Calculated properties

ordered Mg0.25Zn0.75O (No. 215) (pressure: 8 GPa) was studied in DD-r²SCANH, where its calculated electronic band gap equals 4.07 eV. Experimentally, Mg0.25Zn0.75O (alloy, wurtzite, P63mc) has a band gap of 3.8 eV (film, 300 K, optical absorption).

Within HSE06, LuWF6 (No. 225) is found to have a calculated electronic band gap of 0.00 eV.

Within LDA (VWN), VCr (No. 221) (remark: doubtful: it includes the strain energy of another functional's geometry) is found to have a ΔH_mix from the Im-3m end members V and Cr of -91.72 meV per atom.

Ta2Ti3Mn (R-3m) was studied in HSE06, where its lowest Γ-point phonon frequency excluding acoustic modes (imaginary reported as negative) equals 130.9 cm-1.

Within BEEF-vdW, Ga2AlPAs2 (No. 119) is found to have a conduction-band effective mass of 0.07 m₀.

Within r²SCAN, ScVO4 (scandium orthovanadate) (No. 13) (-0.8% uniaxial deformation along [010]) is found to have a strain energy Es of 0.280 meV per atom and a uniaxial stress (+ tensile, − compressive) of -1.068 GPa.

Within WC, SrGeTe2 (No. 166) is found to have a conduction-band effective mass of 0.19 m₀.

Within LDA, AlB2-type magnesium diboride (No. 191) is found to have an electronic density of states near the Fermi level (within about 0.4 eV) of 0.230 states/eV per atom.

Ba2GaSbO6 (No. 225) was studied in mBJ, where its calculated electronic band gap equals 2.14 eV.

ullmannite-type IrSbSe (P213) was studied in PBEsol, where its static k value equals 23.9.

Within rev-vdW-DF2, Lu2ScZrP4 (No. 10) is found to have a calculated electronic band gap of 0.00 eV.

NbNiAs (No. 189) (constrained to the MoNiAs lattice) was studied in MS2, where its electronic density of states near the Fermi level (within about 0.2 eV) equals 0.515 states/eV per atom.

LiAg2Al3Te6 (No. 157) was studied in HSE06, where its max. Γ phonon freq. (computed cell) equals 327.2 cm-1 and its ΔE_mix vs. P3m1 AgAlTe2 and P3m1 LiAlTe2 equals -1.386 meV per atom.

Within r²SCAN+rVV10, NiAs-type titanium(II) selenide ((11-20) plane strained biaxially by +2%, remaining dimensions unchanged) (remark: doubtful) is found to have a mean Fermi speed of 2.383 10⁵ m/s.

B2NP (No. 115) (+2% uniaxial deformation along [001]) was studied in PBEsol, where its V/N equals 8.7 Å^3/atom.

TiRhCu (No. 15) (ε_biax = +1.5% in the (010) plane) was studied in MACE-MPA-0 (machine-learned potential), where its lowest Γ-point phonon frequency excluding acoustic modes (imaginary reported as negative) equals 71.19 cm-1.